With r2SCAN, we obtain for Cs2CdMnF6 (Fm-3m) a largest atom-resolved magnetic moment of 4.25 μ_B, a μ_0M_s of 0.00 T and an energy of the lowest non-ferromagnetic order relative to the ferromagnetic state of -4 meV per magnetic atom.
Calculations on monoclinic EuTl3 (C2/m, monoclinic) with r2SCAN yield a largest atom-resolved magnetic moment of 6.96 μ_B, a μ_0M_s of 0.00 T, a magnitude of the spin polarisation P at the Fermi energy of 0.0 % and an energy of the lowest non-ferromagnetic order relative to the ferromagnetic state of -14 meV per magnetic atom.
Calculations on B19 TiAu (Pmma) with r2SCAN yield a largest atom-resolved magnetic moment of 0.97 μ_B, a μ_0M_s of 0.00 T, a magnitude of the spin polarisation P at the Fermi energy of 0.0 % and an energy of the lowest non-ferromagnetic order relative to the ferromagnetic state of -10 meV per magnetic atom. Experimentally, TiAu (Pmma) has an ordered moment of 0.15 μB (orthorhombic Pmma, for Ti, neutron diffraction).
With PBE, we obtain for rhombohedral NiCl3 (R-3c, rhombohedral) a largest atom-resolved magnetic moment of 0.71 μ_B, a μ_0M_s of 0.14 T, a magnitude of the spin polarisation P at the Fermi energy of 69 % and an energy of the lowest non-ferromagnetic order relative to the ferromagnetic state of 0.3 meV per magnetic atom.
Calculations on trigonal MgMnInTe3 (P3m1, trigonal) with r2SCAN+rVV10 yield a largest atom-resolved magnetic moment of 4.29 μ_B, a μ_0M_s of 0.00 T and an energy of the lowest non-ferromagnetic order relative to the ferromagnetic state of -224 meV per magnetic atom.
Calculations on hexagonal Cs3FeS3 (P63/m, hexagonal) with r2SCAN yield a largest atom-resolved magnetic moment of 3.53 μ_B, a μ_0M_s of 0.00 T and an energy of the lowest non-ferromagnetic order relative to the ferromagnetic state of -4 meV per magnetic atom.
Calculations on tetragonal Cs5CoCl5F3 (P4mm, tetragonal) with r2SCAN yield a largest atom-resolved magnetic moment of 2.95 μ_B and a μ_0M_s of 0.00 T.
Calculations on tetragonal FeVO4 (P-421m, tetragonal) with PBE+U yield a largest atom-resolved magnetic moment of 3.84 μ_B, a μ_0M_s of 0.00 T and an energy of the lowest non-ferromagnetic order relative to the ferromagnetic state of -88 meV per magnetic atom. When FeVO4 (P-1) is measured, the ordered moment is 4.51 μB (for Fe, the largest of three sites, along the ellipse's major axis, at 2 K, by neutron diffraction).
With r2SCAN+U+rVV10, we obtain for MnMoO4·H2O (C2/c) a largest atom-resolved magnetic moment of 4.13 μ_B, a μ_0M_s of 0.00 T and an energy of the lowest non-ferromagnetic order relative to the ferromagnetic state of -8 meV per magnetic atom.
With PBE, we obtain for monoclinic CrRh2Te4 (C2/m, monoclinic) a largest atom-resolved magnetic moment of 3.14 μ_B, a μ_0M_s of 0.00 T, a magnitude of the spin polarisation P at the Fermi energy of 0.0 % and an energy of the lowest non-ferromagnetic order relative to the ferromagnetic state of -31 meV per magnetic atom.
Calculations on NiMnN (P4/mmm) with r2SCAN+rVV10 yield a largest atom-resolved magnetic moment of 3.00 μ_B, a μ_0M_s of 0.00 T, a magnitude of the spin polarisation P at the Fermi energy of 0.0 % and an energy of the lowest non-ferromagnetic order relative to the ferromagnetic state of -131 meV per magnetic atom.
With PBE, we obtain for double perovskite Ba2CaIrO6 a largest atom-resolved magnetic moment of 1.05 μ_B, a μ_0M_s of 0.00 T and an energy of the lowest non-ferromagnetic order relative to the ferromagnetic state of -90 meV per magnetic atom.
With r2SCAN, we obtain for tetragonal NdMnNiGe2 (I-4m2, tetragonal) (remark: 4f moments left out) a largest atom-resolved magnetic moment of 3.61 μ_B, a μ_0M_s of 0.55 T, a magnitude of the spin polarisation P at the Fermi energy of 8 % and an energy of the lowest non-ferromagnetic order relative to the ferromagnetic state of 74 meV per magnetic atom.
Calculations on cubic Mn2ZnAs4 (Fd-3m, cubic) with r2SCAN yield a largest atom-resolved magnetic moment of 3.10 μ_B, a μ_0M_s of 0.47 T, a magnitude of the spin polarisation P at the Fermi energy of 27 % and an energy of the lowest non-ferromagnetic order relative to the ferromagnetic state of 44 meV per magnetic atom.
Calculations on rhombohedral CeUO4 (R-3m, rhombohedral) with r2SCAN+U yield a largest atom-resolved magnetic moment of 0.96 μ_B, a μ_0M_s of 0.00 T and an energy of the lowest non-ferromagnetic order relative to the ferromagnetic state of -1 meV per magnetic atom.
With r2SCAN, we obtain for ThU3S4 (Pm-3m) a largest atom-resolved magnetic moment of 2.43 μ_B, a μ_0M_s of 0.00 T, a magnitude of the spin polarisation P at the Fermi energy of 0.0 % and an energy of the lowest non-ferromagnetic order relative to the ferromagnetic state of -10 meV per magnetic atom.